- Al4PAsSb2 (space group Cm), uniaxial strain ε = +1.5% along [001]: DFT-HSE06 volume 25.4 Å³/atom
- RuZrTi2N4 (space group P-6m2), under an applied pressure of 6 GPa: DFT-PBEsol volume 10.0 Å³/atom
- Cu6Co3TiZr2 (space group Cmmm): EAM (force field) (remark: doubtful: it relaxed to a cell whose proportions differ from the given one's by over 8%) volume 13.3 Å³/atom
- Lu2YFr3S6 (space group C2/m), under an applied pressure of 2 GPa: PET-MAD-S 1.6 (machine-learned potential) volume 28.0 Å³/atom
- Ge7S5Se2 (space group R-3m), under an applied pressure of 4 GPa: DFT-PBEsol volume 18.7 Å³/atom
- CdZn2Te3 (space group Cmc2_1): MACE-MPA-0+D3(BJ) (machine-learned potential) volume 30.7 Å³/atom
- SnCdK2Br6 (space group R3): PET-OMAD-S (machine-learned potential) volume 33.5 Å³/atom
- AlCd2 (space group Immm): DFT-r2SCAN volume 20.4 Å³/atom
- SnBaK2I6 (space group R3), under an applied pressure of 2 GPa: DFT-HSE06 volume 43.9 Å³/atom
- Ge2STe (space group R3m): optB86b-vdW volume 23.8 Å³/atom
- Sr2Au2PAs (space group P-6m2), +1.2% uniaxial strain along [11-20]: GAM volume 25.5 Å³/atom
- TiS3 (space group Cmcm): rev-vdW-DF2 volume 18.6 Å³/atom; vs experimental value: TiS3 (P21/m): volume 18.12 Å³/atom (293 K, diffraction)
- V4W4Ta (space group I4/mmm): DFT-PBEsol volume 14.6 Å³/atom
- Sr2TeSe2 (space group I4/mmm), at 2 GPa: LAK volume 30.6 Å³/atom
- Co2WSi2 (space group I4/mmm): DFT-HSE06 volume 12.0 Å³/atom
- SO2 (space group Fm-3m): r²SCAN+rVV10 volume 9.6 Å³/atom; vs experimental value: SO2 (Aea2): volume 18.45 Å³/atom (143 K, diffraction)
- Al4Ni2CoNb (space group P4/mmm): DFT-r2SCAN volume 13.1 Å³/atom
- Ta7Ir (space group Pm-3): SevenNet-0 (machine-learned potential) volume 18.1 Å³/atom
- ZnCuNiY (space group R3m): DFT-PBEsol volume 16.4 Å³/atom
- Ti9O17 (space group P-1): DFT-r2SCAN volume 10.5 Å³/atom; vs experimental value: volume 10.53 Å³/atom (diffraction)
- BaCuTeO6 (space group P-31m): DFT-PBEsol volume 15.2 Å³/atom
- Ti2TaVGe2 (space group Immm): HSEsol+SOC volume 15.4 Å³/atom
- C15 Mo2Zr: DFT-r2SCAN volume 18.3 Å³/atom; vs experimental value: volume 17.92 Å³/atom (diffraction)
- Mg4Eu3Sr (space group P4/mmm): HISS volume 36.1 Å³/atom